Within r2SCAN+D3(BJ), ordered MoS$_{0.25}$Se$_{0.25}$Te$_{1.5}$ (Pm) (uniaxial [010] strain of +0.5%) is found to have a lattice parameter a of 5.981 Å, a b-axis lattice constant of 3.474 Å, a c lattice constant of 13.73 Å, a theoretical density of 7.338 g cm⁻³, an avg. NN distance r$_{NN}$ of 2.627 Å and a shortest Mo nearest-neighbour distance of 2.430 Å.
Within rev-vdW-DF2, ordered Pb$_{3}$P$_{0.5}$As$_{1.5}$ (R-3m) (+1.5% biaxial strain parallel to (0001), zero out-of-plane strain) is found to have a strain energy per atom of 3.647 meV per atom and a mean in-plane stress σ$_{∥}$ (positive = tensile) of 1.081 GPa.
Within PET-OMat-S (machine-learned potential), LaScFe$_{4}$ (F-43m) (uniaxial [001] strain of +2%) is found to have a mean atomic volume of 16 Å3/atom.
A15 Nb$_{3}$Sb ((001) biaxial strain, ε = -1.2%) was studied in CHGNet 0.3.0 (machine-learned potential), where its strain energy per atom equals 3.694 meV per atom and its mean in-plane stress σ$_{∥}$ (positive = tensile) equals -2.705 GPa.
ordered BaZr$_{0.5}$Ti$_{0.5}$O$_{3}$ (Fm-3m) was studied in r²SCAN (remark: doubtful: it includes the strain energy of another functional's geometry), where its ΔE (vs. P4/mmm phase) equals -12.07 meV per atom.
Within optB86b-vdW, HfNbO4 (I41md) is found to have an electronic density of states near the Fermi level (within about 0.4 eV) of 0.517 states/eV per atom.
ordered Sn$_{0.75}$Ge$_{0.25}$O$_{2}$ (C2/m) was studied in PBE0@PBE, where its computed min. direct gap equals 3.421 eV.
ordered In$_{0.75}$Al$_{0.25}$N (P3m1) was studied in mBJ, where its computed min. direct gap equals 1.255 eV.
Within DFT-LDA, ordered Sn$_{0.25}$Ge$_{0.5}$Si$_{0.25}$O$_{2}$ (Cmm2) is found to have a computed band gap of 1.5 eV.
Within SevenNet-0 (machine-learned potential), InAlSn4O2 (P-6m2) is found to have an elastic stiffness constant C$_{44}$ of 2.08 GPa.
Mn$_{5}$Si$_{3}$ (P6$_{3}$/mcm) (uniaxial [11-20] strain of +1%) was studied in GGA-PBEsol, where its mean atomic volume equals 11 Å3/atom. As measured, unstrained Mn5Si3 (P63/mcm) has a volume of 12.44 Å³/atom (diffraction).
Within PET-OMat-S (machine-learned potential), NbGe3 (Pm-3n) (remark: without LO-TO splitting) is found to have a highest Γ-point phonon frequency of 256 cm⁻¹.
Pb$_{2}$ZnO$_{3}$ (P4mm) was studied in HSE06@PBE, where its computed band gap equals 2.5 eV.
Within DFT-LDA, 3C-SiC ((111) biaxial strain, ε = +1%) is found to have a mean atomic volume of 10 Å3/atom. In the lab, unstrained SiC (F-43m) shows a volume of 10.35 Å³/atom (diffraction).
NbTiSiGe (Pmmm) was studied in GGA-PBE, where its electronic density of states near the Fermi level (within about 0.2 eV) equals 0.610 states/eV per atom and its average Fermi velocity equals 4.599 10⁵ m/s.
zinc-blende AlN (uniaxially strained by +2% along [001], zero transverse strain) was studied in r²SCAN, where its static ε$_{r}$ equals 8. In the lab, AlN (F-43m) shows a static permittivity of 8.07 (film, from the ellipsometric dielectric function).
Within rVV10, GeHfN$_{2}$ (R-3m) is found to have a computed band gap of 0.4 eV.
Within GGA-PBEsol, AuCuAl$_{4}$ (Cccm) (uniaxial [100] strain of +2.4%) is found to have an electronic density of states near the Fermi level (within about 0.4 eV) of 0.358 states/eV per atom, a strain energy per atom of 2.751 meV per atom and a stress along the uniaxial loading direction (positive for tension) of 2.043 GPa.
Ti$_{3}$VO$_{8}$ (C2/m) (uniaxial [010] strain of +3%) was studied in GGA-PBEsol, where its net spin moment equals 0.1 μ_B/atom.
MgCdZnS$_{3}$ (P3m1) was studied in mBJ, where its computed min. direct gap equals 2.663 eV.
LiAuTe (Fddd) was studied in r²SCAN, where its mean atomic volume equals 26 Å3/atom.
Pb2TiSnO6 (Pmm2) was studied in MACE-MPA-0 (machine-learned potential) (remark: without LO-TO splitting), where its highest Γ-point phonon frequency equals 680 cm⁻¹.
Sr2CuO4 (I4/mmm) was studied in rSCAN (remark: doubtful), where its electronic density of states near the Fermi level (within about 0.2 eV) equals 0.260 states/eV per atom.
AlB$_{3}$N$_{4}$ (Imm2) (at a pressure of 2 GPa) was studied in PBE+D3(BJ), where its mean atomic volume equals 10 Å3/atom.
Mn$_{2}$AuPdNi$_{4}$ (Pmmm) was studied in MACE-MPA-0 (machine-learned potential), where its mean atomic volume equals 13 Å3/atom.
Within GGA-PBE, spinel ZnCr$_{2}$Se$_{4}$ (uniaxial [111] strain of -1.6%) is found to have a maximum local spin moment of 2.840 μB, a strain energy per atom of 1.782 meV per atom and a stress along the uniaxial loading direction (positive for tension) of -1.589 GPa. As measured, unstrained ZnCr2Se4 (Fd-3m) has an ordered moment of 3.04 μB (for Cr, 1.5 K, powder neutron diffraction).
An isolated sheet of Sn$_{3}$S$_{2}$Te$_{3}$Se was studied in PW91 (remark: doubtful), where its CBM depth below vacuum equals 5.3 eV.
Within GGA-PBE, ordered Sr$_{0.75}$Ca$_{0.25}$Se (Cmmm) (-2.4% biaxial strain parallel to (001), zero out-of-plane strain) is found to have a strain energy per atom of 12.84 meV per atom and a mean in-plane stress σ$_{∥}$ (positive = tensile) of -2.795 GPa.
Na$_{2}$LiAlH$_{6}$ (Fm-3m) (uniaxially strained by +2% along [110], zero transverse strain) was studied in GGA-PBEsol, where its avg. NN distance r$_{NN}$ equals 1.932 Å, its shortest Al nearest-neighbour distance equals 1.748 Å and its distance from Al to its farthest first-shell neighbor equals 1.758 Å.
Within PBE+D3(BJ), CrI$_{2}$ (P2$_{1}$) (uniaxially strained by -3% along [100], zero transverse strain) (remark: doubtful: the gap is so narrow that the bands may be inverted) is found to have an effective mass of electrons of 0.84 m_0.
ordered Si$_{0.5}$Ge$_{0.5}$O$_{2}$ (Cmmm) (in the TiGeO$_{4}$ lattice) was studied in GGA-PBE (remark: without LO-TO splitting), where its highest Γ-point phonon frequency equals 708 cm⁻¹.
Within GGA-PBEsol, TaNb (Cmmm) (on the lattice of TaMo) is found to have a lowest optical-branch frequency at the BZ center (negative for an imaginary mode) of 125.7 cm⁻¹.